- Mg2Al2Se5 (space group P-3m1): GW (G₀W₀@r2SCAN) theoretical energy band gap 2.80 eV
- Rb2NiP2 (space group Cmcm): HSE06 theoretical energy band gap 1.86 eV
- BiCuW2O8 (space group P-1): HSE06 theoretical energy band gap 2.56 eV; vs experiment: smallest direct gap = 1.97 eV (triclinic, powder, steady-state photoluminescence)
- LaCuTeSe (space group Pmmn): HSE06 theoretical energy band gap 0.00 eV
- HgNbO3 (space group I41/amd): r2SCAN+rVV10 theoretical energy band gap 2.76 eV
- Li3SrAlTe4 (space group P-43m): r2SCAN theoretical energy band gap 2.48 eV
- K3NaAu2As2 (space group P2_1/m): HSE06 theoretical energy band gap 1.34 eV
- cubic double perovskite Sr2AlSbO6: an optimally tuned hybrid with spin-orbit coupling theoretical energy band gap 5.19 eV
- 1T-titanium ditelluride: r2SCAN+rVV10 theoretical energy band gap 0.00 eV; vs experiment: band gap = 0 eV (metallic, no gap)
- CsHgBi (space group Cmcm): r2SCAN+rVV10 theoretical energy band gap 0.46 eV
- CuCdSbSe4 (space group I-4): r2SCAN+rVV10 theoretical energy band gap 0.38 eV
- KAlP2O7 (space group P2_1/c): HSE06 theoretical energy band gap 7.40 eV
- Ba4GeNI (space group I4mm): r2SCAN theoretical energy band gap 0.00 eV
- CsBeI3 (space group Immm): DD-RSH-CAM with spin-orbit coupling theoretical energy band gap 5.89 eV
- calcium carbonate (CaCO3) (space group P2_1/m): HSE06 theoretical energy band gap 6.34 eV
- NaSmSe2 (space group R-3m): r2SCAN+rVV10 (remark: 4f levels left out) theoretical energy band gap 2.10 eV
- Ra3BaN4H4 (space group I4mm): r2SCAN theoretical energy band gap 1.43 eV
- YTeCl (space group C2/m): r2SCAN+rVV10 theoretical energy band gap 2.00 eV
- LuAgS2 (space group I41md): r2SCAN theoretical energy band gap 1.32 eV
- low-temperature LaIr2Si2: r2SCAN+rVV10 theoretical energy band gap 0.00 eV; vs experiment: LaIr2Si2 (P4/nmm): band gap = 0 eV (a metal, no gap)
- NbRu2Zn (space group Fm-3m): PBEsol theoretical energy band gap 0.00 eV
- CsScH3 (space group P6_3/mmc): r2SCAN+rVV10 theoretical energy band gap 0.00 eV
- ThSe2Cl2 (space group C2/m): HSE06 theoretical energy band gap 1.90 eV
- P4O7S (space group Pmn21): r2SCAN+rVV10 theoretical energy band gap 4.18 eV
- Pm2Pt4P3 (space group I-4m2): r2SCAN (remark: 4f levels left out) theoretical energy band gap 0.00 eV
- Be2ZnAs2 (space group P-3m1): HSE06 theoretical energy band gap 0.00 eV
- Bi2GeSe4 (space group R-3m): HSE06 theoretical energy band gap 0.86 eV
- cesium hydride (CsH) (space group P-6m2): HSE06 theoretical energy band gap 3.58 eV; vs experiment: CsH (Fm-3m): band gap = 4.4 eV (at zero pressure)
- SrNi2 (space group P4/nmm): PBE theoretical energy band gap 0.00 eV
- NH4NO3 (space group Cmm2): HSE06 theoretical energy band gap 5.15 eV
- KBa3S3Cl (space group R3m): HSE06 theoretical energy band gap 2.84 eV
- rubidium germanium iodide (RbGeI3) (space group Pna2_1): r2SCAN+rVV10 theoretical energy band gap 1.63 eV